Simulation summary

Zr$_2$TiAuN [P4/mmm] / PBEsol (remark: without LO-TO splitting) / highest Γ-point phonon frequency: 655 1/cm
ordered In$_{0.4}$Ga$_{0.6}$P$_{0.8}$Sb$_{0.2}$ [R3m], +0.8% biaxial strain in the (0001) plane / r2SCAN (remark: without LO-TO splitting) / highest Γ-point phonon frequency: 364 1/cm
ordered SnPbSTe$_{0.5}$Se$_{0.5}$ [Pm] / LDA (remark: without LO-TO splitting) / highest Γ-point phonon frequency: 252 1/cm
Rb$_2$AuCuSe$_2$ [C2/m], +1% uniaxial strain along [001] / r2SCAN (remark: without LO-TO splitting) / highest Γ-point phonon frequency: 308 1/cm
Ti$_2$AgAl$_3$ [Cmmm], +1.5% biaxial strain in the (010) plane / HSE12 (remark: without LO-TO splitting) / highest Γ-point phonon frequency: 326 1/cm
NaLiSe [P4/nmm] / PET-OMat-S (machine-learned potential) (remark: without LO-TO splitting) / highest Γ-point phonon frequency: 391 1/cm
Mg$_3$Zn$_3$S$_2$Se$_4$ [Cm], on the lattice of Cd3Zn3S2Se4 / r2SCAN (remark: without LO-TO splitting) / highest Γ-point phonon frequency: 328 1/cm
PdSi (palladium monosilicide) [P4/nmm] / PET-OMAD-S (machine-learned potential) (remark: without LO-TO splitting) / highest Γ-point phonon frequency: 348 1/cm
ordered MgGe$_{0.5}$Si$_{0.5}$As$_2$ [I$\bar{4}$] / PBEsol (remark: without LO-TO splitting) / highest Γ-point phonon frequency: 381 1/cm
LuHfN [P$\bar{6}$m2] / HSE06 (remark: without LO-TO splitting) / highest Γ-point phonon frequency: 558 1/cm
K$_2$RhO$_2$F [P$\bar{3}$m1] / r2SCAN+D3(BJ) (remark: without LO-TO splitting) / highest Γ-point phonon frequency: 522 1/cm
Pd3Si2 [R-3m], +1.2% biaxial strain in the (0001) plane / MACE-MPA-0 (machine-learned potential) (remark: without LO-TO splitting) / highest Γ-point phonon frequency: 318 1/cm
GeS2 [I-42d], -1.5% biaxial strain in the (001) plane / PBEsol (remark: without LO-TO splitting) / highest Γ-point phonon frequency: 402 1/cm
ScSnIO$_6$ [P312] / HSE06 (remark: without LO-TO splitting) / highest Γ-point phonon frequency: 699 1/cm
Ca$_2$MgPd$_2$ [Immm], +0.8% biaxial strain in the (001) plane / r2SCAN (remark: without LO-TO splitting) / highest Γ-point phonon frequency: 269 1/cm
Ti$_3$Cu$_4$ [I4/mmm], -1% biaxial strain in the (001) plane / r2SCAN (remark: without LO-TO splitting) / highest Γ-point phonon frequency: 326 1/cm
ordered TaVW$_{0.5}$Mo$_{0.5}$ [P4mm] / r2SCAN (remark: without LO-TO splitting) / highest Γ-point phonon frequency: 285 1/cm
Mg$_2$Cu$_6$B [Fm$\bar{3}$m] / PBEsol (remark: without LO-TO splitting) / highest Γ-point phonon frequency: 585 1/cm
Mg3Cd3Se5Te [P3m1] / MACE-MPA-0 (machine-learned potential) (remark: without LO-TO splitting) / highest Γ-point phonon frequency: 286 1/cm
ordered Mg$_{0.75}$Cd$_{0.25}$Se [R$\bar{3}$m] / r2SCAN (remark: without LO-TO splitting) / highest Γ-point phonon frequency: 322 1/cm
RhAsSe [P2$_1$3], at 5 GPa / r2SCAN (remark: without LO-TO splitting) / highest Γ-point phonon frequency: 289 1/cm
ScHfN [P-6m2] / PBEsol (remark: without LO-TO splitting) / highest Γ-point phonon frequency: 574 1/cm
BaMgAgBi [F$\bar{4}$3m] / PBEsol (remark: without LO-TO splitting) / highest Γ-point phonon frequency: 128 1/cm
W$_3$Ta [P4/mmm] / PET-OMAD-S (machine-learned potential) (remark: without LO-TO splitting) / highest Γ-point phonon frequency: 212 1/cm
Sc2GaN3 [Pmmn] / PBEsol (remark: without LO-TO splitting) / highest Γ-point phonon frequency: 650 1/cm
α-tungsten diphosphide, +3% biaxial strain in the (100) plane, other dimensions held / PBEsol (remark: without LO-TO splitting) / highest Γ-point phonon frequency: 453 1/cm; vs experimental value: unstrained WP2 (C2/m): highest zone-centre phonon = 508 cm⁻¹ (single crystal, Raman scattering)
YScCu$_2$Ga$_2$ [P$\bar{3}$m1] / SevenNet-0 (machine-learned potential) (remark: without LO-TO splitting) / highest Γ-point phonon frequency: 193 1/cm
Zr$_3$SeS [Cmcm] / r2SCAN (remark: without LO-TO splitting) / highest Γ-point phonon frequency: 290 1/cm
HgAl$_2$Se$_4$ [P$\bar{4}$2m] / r2SCAN (remark: without LO-TO splitting) / highest Γ-point phonon frequency: 396 1/cm
ScNbMoGa [P4mm] / PBEsol (remark: without LO-TO splitting) / highest Γ-point phonon frequency: 269 1/cm
La6As2SbBi3 [C2/m] / PBEsol (remark: without LO-TO splitting) / highest Γ-point phonon frequency: 149 1/cm
C15 LaCo$_2$ / SevenNet-0 (machine-learned potential) (remark: without LO-TO splitting) / highest Γ-point phonon frequency: 163 1/cm